Computed values

Al2Au4Mg3 in C2/m, No. 12 / r2SCAN / wavelength (dip in reflectance) 520 nm / reflectance (dip in reflectance) 68 %
Mo6W3V2Ta in Cmmm, No. 65 / r2SCAN / resistivity times mean free path along worst axis 11.8 ×10⁻¹⁶ Ω m²
Tm3Pt in Pnma / r2SCAN / electrons per atom (filled shells, Tm 5d) 2.0 / band centre from the Fermi level (filled shells, Tm 5d) -1.79 eV / electrons per atom (filled shells, Pt 5d) 8.9 / band centre from the Fermi level (filled shells, Pt 5d) -4.01 eV
InBr in Cmcm / r2SCAN+rVV10 / mean electron mass 0.24 electron masses
Cr5SrSe8 in Cm, No. 8 / r2SCAN / states at the Fermi level per eV per atom of its element (Sr 4d) 0.080 / states at the Fermi level per eV per atom of its element (Cr 3d) 0.47 / states at the Fermi level per eV per atom of its element (Se 4p) 0.16
Cr2Mn6Ca7SrO23 in P1, No. 1 / r2SCAN+U / net moment 0.15 μB per atom
PdLiH in P4/mmm, No. 123 / r2SCAN / quadrupole coupling size (Pd) 193 MHz / highest NQR line (Pd) 57.8 MHz / field gradient Vzz (H) -0.04 ×10²¹ V/m²
In2Pt in C2/m, No. 12 / r2SCAN / nearest neighbours (Pt–In) 2.74 Å
Al4Pt3MgSr2 in P-4m2, No. 115 / r2SCAN / mean Bader basin volume (Sr) 18.2 Å³ / mean Bader basin volume (Mg) 7.0 Å³ / mean Bader basin volume (Pt) 37.1 Å³ / mean Bader basin volume (Al) 12.6 Å³
Ga3AuLa in I4mm, No. 107 / r2SCAN / shear modulus 40.2 GPa / Young's modulus 105 GPa / Poisson ratio 0.30 / density 8.81 g/cm³ / hydrostatic bulk modulus 88.9 GPa / universal anisotropy index 0.28
Pt4Ni4V in P1, No. 1 / r2SCAN / magnetisation 0.25 T / spin polarisation at Fermi level -46 %
SrNbNiAs2 in I-4m2 / r2SCAN / nearest neighbours (Nb–As) 2.51 Å / nearest neighbours (Ni–As) 2.51 Å / nearest neighbours (Sr–As) 3.32 Å
Zr2Au3Zn3 in R3m / r2SCAN / plasma frequency 3.88 eV / rms Fermi velocity 6.90 ×10⁵ m/s / resistivity times mean free path 23.4 ×10⁻¹⁶ Ω m² / lowest plasma frequency 3.73 eV / highest plasma frequency 3.96 eV / resistivity times mean free path along best axis 22.5 ×10⁻¹⁶ Ω m²
MgZn2F6 in P42/mnm / r2SCAN / elastic constant (C11) 136 GPa / elastic constant (C12) 102 GPa / elastic constant (C13) 86.8 GPa / elastic constant (C33) 203 GPa / elastic constant (C44) 43.3 GPa / elastic constant (C66) 90.0 GPa
C16H18Cu3N2O18P4 in P-1, No. 2 / r2SCAN+rVV10 / electrons per atom (filled shells, C 2p) 2.7 / band centre from the valence band top (filled shells, C 2p) -5.38 eV / electrons per atom (filled shells, P 3p) 1.3 / band centre from the valence band top (filled shells, P 3p) -5.91 eV / electrons per atom (filled shells, O 2p) 4.9 / band centre from the valence band top (filled shells, O 2p) -3.71 eV
C18H6S3 in P21, No. 4 / r2SCAN+rVV10 / energy above hull 205 meV/atom / cohesive energy 5.87 eV/atom / density 1.78 g/cm³
YbTcSi2O7 in C2 / r2SCAN shifted to the HSE06 gap / refractive index at long wavelengths 2.45 / electronic permittivity 6.01 / refractive index at 589 nm 1.71 / birefringence at long wavelengths 1.310 / birefringence at 589 nm 0.981 / onset of direct absorption at 1 per μm 1.06 eV
LuAgCs2Cl6 in Fm-3m, No. 225 / r2SCAN+rVV10 / electrons per atom (filled shells, Cs 5p) 6.0 / band centre from the valence band top (filled shells, Cs 5p) -6.87 eV / electrons per atom (filled shells, Ag 4d) 9.9 / band centre from the valence band top (filled shells, Ag 4d) -1.49 eV / electrons per atom (filled shells, Lu 5d) 1.8 / electrons per atom (filled shells, Lu 4f) 14
Al3ZnHf2 in R-3m, No. 166 / r2SCAN / nearest neighbours (Zn–Al) 2.59 Å / nearest neighbours (Hf–Al) 3.04 Å
Pt2MgCuO6 in Cmmm, No. 65 / r2SCAN+U / nearest neighbours (Cu–O) 1.90 Å / nearest neighbours (Pt–O) 2.01 Å / nearest neighbours (Mg–O) 2.13 Å
Al2Ga3Hf in Cmmm, No. 65 / r2SCAN / absorption of a small sphere in water (400 to 700 nm) 8.1 μm²/μm³ / absorption of a small sphere in water (700 to 1350 nm) 2.9 μm²/μm³
NbHfTe4 in P-3m1, No. 164 / r2SCAN+rVV10 / unscreened plasma energy of free electrons 2.76 eV / least unscreened plasma energy over polarisations 0.68 eV / lowest plasmon 17.92 eV / sunlight absorbed by an opaque piece 56 % / daylight through a 10 nm film 54 % / width of hyperbolic range 0.17 eV
ScMg3Co8 in P3m1 / r2SCAN / energy of formation -0.07 eV per atom
AuZr2 in C2/m, No. 12 / r2SCAN / volume 21.0 Å³ per atom [measured: AuZr2 (I4/mmm): volume 20.52 Å³/atom (diffraction)]